Compound & Space group & System & experiment & Theory & Heat of formation [eV atom⁻¹] \\
\hline
trigonal Mg₂Sc₂Hf₂O₉ & P3̄c1, trigonal & - & - & HSE06 & -3.38 \\
monoclinic BaHg₂S₃ & C2, monoclinic & - & - & r2SCAN+rVV10 & -0.94 \\
trigonal CsCu₇ & P3̄m1, trigonal & - & - & r2SCAN+rVV10 & 0.07 \\
orthorhombic Ti₃Al₂Si₄ & Amm2, orthorhombic & - & - & r2SCAN & -0.54 \\
hexagonal Mg₂W₃N₅ & P6̄m2, hexagonal & - & - & r2SCAN & -0.88 \\
Ba4RuZn & F-43m & no spin & - & r2SCAN & 0.14 \\
monoclinic Li₉Ni₈Al₁₉H & Cm, monoclinic & spin-paired calculation & - & r2SCAN & -0.41 \\
Sc2In2Zr2N3 & P-3m1 & no spin & - & r2SCAN & -1.43 \\
monoclinic ScHf₄TaO₁₂ & P2₁, monoclinic & - & - & HSE06 & -3.52 \\
Y7Co6Al5 & Pmn21 & - & - & r2SCAN & -0.29 \\
Na3C2As & R-3m & - & - & PBEsol & -0.24 \\
NiIn & Cmcm & - & NiIn (P6/mmm): formation enthalpy -47.35 kJ/mol (298.15 K, experimental value quoted from Schmid) & r2SCAN & -0.06 \\